First-principles data

Within GGA-PBE, Fe2Co7Pt (space group P3m1) is found to have a total magnetic moment per atom of 1.7 μ_B/atom.
orthorhombic CoAuAg2 (space group Pmm2, orthorhombic) (no spin) was studied in GGA-PBEsol, where its E − E(FM start) equals 268.7 meV per Co atom.
orthorhombic CaCdAsI (space group Pmm2, orthorhombic) was studied in GGA-PBE (remark: without LO-TO splitting), where its maximum zone-center phonon frequency (no LO-TO splitting) equals 226 cm^-1.
Within GGA-PBE, Fe4Co3Ni (space group Cmmm) (+1.5% uniaxial strain along [010], other dimensions held) is found to have a DOS near E_F (about ±0.2 eV) of 1.035 states/eV per atom, a near-E_F spin polarization of -70.56 %, a largest local magnetic moment (spin contribution) of 2.780 μ_B and a tension-positive uniaxial stress of 3.192 GPa.
LaBiAl2O6 (space group I-42m) was studied in SevenNet-0 (machine-learned potential), where its atomic volume equals 11 Å³/atom.
trigonal AlBN2 (space group P3m1, trigonal) (-1% biaxial strain in the (0001) plane) was studied in GGA-PBEsol (remark: without LO-TO splitting), where its maximum zone-center phonon frequency (no LO-TO splitting) equals 1148 cm^-1.
tetragonal LaYAl2O6 (space group P4/mmm, tetragonal) (-1.6% uniaxial strain along [001]) was studied in GGA-PBEsol, where its lowest ω_opt(Γ) (< 0 if imaginary) equals -145.0 cm^-1.
rhombohedral Mg2SnGeO6 (space group R3, rhombohedral) was studied in SevenNet-0 (machine-learned potential), where its elastic tensor component C44 equals 60.04 GPa, its Poisson's ratio (Hill) equals 0.293, its speed of sound (longitudinal, polycrystalline) equals 6.914 km s⁻¹, its transverse acoustic velocity v_T in polycrystalline form equals 3.741 km s⁻¹ and its Debye temperature (elastic) equals 560.6 K.
orthorhombic Sc3CoC4 (space group Immm, orthorhombic) (-3% uniaxial strain along [100]) was studied in r²SCAN, where its atomic volume equals 11 Å³/atom. As measured, unstrained Sc3CoC4 (Immm) has a volume of 11.11 Å³/atom (293 K, diffraction).
La2YLuO6 (space group P3m1) (P3m1 order with 40% unlike pairs) was studied in GGA-PBE, where its energy measured from that of the P3m1 ordering with an unlike-pair fraction of 20% equals -14.44 meV atom⁻¹.
MgCd3Se4 (space group P3m1) was studied in revPBE, where its bulk modulus equals 41 GPa.
tetragonal CaPdCoP2 (space group I-4m2, tetragonal) was studied in optB86b-vdW, where its calculated band gap equals 0.0 eV.